Crystal	Space group	Case	experiment	Method	Calculated band gap [eV]
tetragonal beryllium aluminum telluride BeAl2Te4	I-4, no. 82	-	-	rSCAN	2.1
rhombohedral lanthanum zirconium phosphide LaZrP2	R-3m, no. 166	-	-	DFT-HSE06	0.0
trigonal TiMoS2TeSe	P3m1, no. 156	1 + 1 superlattice	-	DFT (LDA)	0.0
hexagonal ordered Zr1.5Ti1.5Sn	P-6m2, no. 187	1 + 1 superlattice	-	DFT-HSE06	0.0
YTaIr2Sb2	Pmn21	-	-	DFT-HSE06	1.5
delafossite CuInO2	R-3m, no. 166	-	-	DFT-r2SCAN	0.7
AgGa3As2Se2	P-4m2	-	-	ωB97X	5.3
monoclinic lanthanum scandium zirconium phosphide LaScZr2P4	P2/m, no. 10	1 + 1 superlattice	-	rSCAN	0.0
monoclinic ordered Sr0.5Ca0.5Co2Ga2	P2/c, no. 13	2 + 2 superlattice	-	DFT-HSE06	0.4
tetragonal zirconium oxide ZrO2	P42/nmc, no. 137	-	band gap = 5.8 eV (tetragonal)	RS-DDH	5.9
orthorhombic Ni4Au intermetallic	Immm, no. 71	-	-	DFT-HSE06	0.0
tetragonal ordered Hf0.5Ti0.5GeO4	I-4, no. 82	1 + 1 superlattice	-	PBEsol0	5.0
SiGeO4	P21	4 + 4 superlattice	-	DD-RSH-CAM	9.1
AgIn	Pnma	-	-	DFT-r2SCAN	0.0
monoclinic Zn2Hg4TeSSe4	Cm, no. 8	1 + 1 superlattice	-	r2SCANh	0.5
CoPdNi2	R-3m	-	-	vdW-DF-cx	0.0
tetragonal LiBS2	I-42d, no. 122	-	-	DSH	3.9
orthorhombic ordered SrSe0.25S0.25Te0.5	Pmm2, no. 25	-	-	r2SCAN0	3.4
rhombohedral TaWRu4In2 intermetallic	R-3m, no. 166	1 + 1 superlattice	-	DFT (LDA)	0.0
hexagonal manganese sulfide MnS2	P63/mmc, no. 194	-	MnS2 (Pa-3): band gap = 2.0 eV (approximate value quoted from Zhou et al.)	HSE06+D3(BJ)	0.0
hexagonal hafnium silver nitride Hf2AgN	P63/mmc, no. 194	-	-	DFT-PBEsol	0.0
hexagonal MgLaCu2 intermetallic	P63/mmc, no. 194	-	-	HISS	0.0
hexagonal tungsten niobium sulfide WNbS4	P-6m2, no. 187	-	-	DFT-PBEsol	0.0
MoNi3Cu4	P-4m2	-	-	DFT-r2SCAN	0.0